Calculated properties

When hcp Cd (non-spin-polarized) is calculated with r2SCAN, the mean atomic volume is 21.9 Å³ per atom. As measured, Cd (P63/mmc) has a volume of 21.59 Å³/atom (diffraction).
We ran r2SCAN on ZrTi16Fe15 in Fm-3m and found that its mean atomic volume is 13.9 Å³ per atom.
When Sc8ZrTi9B36 in R-3m is calculated with r2SCAN, the mean atomic volume is 9.3 Å³ per atom.
We ran r2SCAN on B6BaNi12 in R-3m, rhombohedral and found that its mean atomic volume is 10.4 Å³ per atom. In experiments on it, the volume is 10.65 Å³/atom (diffraction).
We ran r2SCAN on Al8Be8N24Si7V in P1, triclinic and found that its mean atomic volume is 9.1 Å³ per atom.
When YSb3Se6 in P21/m is calculated with r2SCAN+rVV10, the mean atomic volume is 27.8 Å³ per atom.
We ran r2SCAN on TiTaB3 in Cmcm and found that its mean atomic volume is 9.6 Å³ per atom.
We ran r2SCAN+rVV10 on ordered Hg0.25Cd0.75Se in P-43m, cubic and found that its mean atomic volume is 28.5 Å³ per atom.
When Al15LuMg24N32 in P1, triclinic is calculated with r2SCANh, the mean atomic volume is 10.9 Å³ per atom.
We ran r2SCAN on chalcopyrite Ga0.5Al0.5As in I-42d, tetragonal and found that its mean atomic volume is 22.8 Å³ per atom.
When FeGa6Ge6Tb4 in Im-3m, cubic is calculated with r2SCAN, the mean atomic volume is 18.7 Å³ per atom.
When Bi3V16O32 in P1 is calculated with r2SCAN+U, the mean atomic volume is 11.4 Å³ per atom.
When DyPdSn in Pnma, orthorhombic is calculated with r2SCAN, the mean atomic volume is 21.9 Å³ per atom. When it is measured, the volume is 21.63 Å³/atom (diffraction).
We ran r2SCAN on CrFeSb4 in P2/m, monoclinic and found that its mean atomic volume is 22.0 Å³ per atom.
When Zr2Co2Pb in P4/mbm is calculated with r2SCAN, the mean atomic volume is 17.9 Å³ per atom.
We ran r2SCAN on Er2InIr2 in Immm, orthorhombic and found that its mean atomic volume is 20.9 Å³ per atom.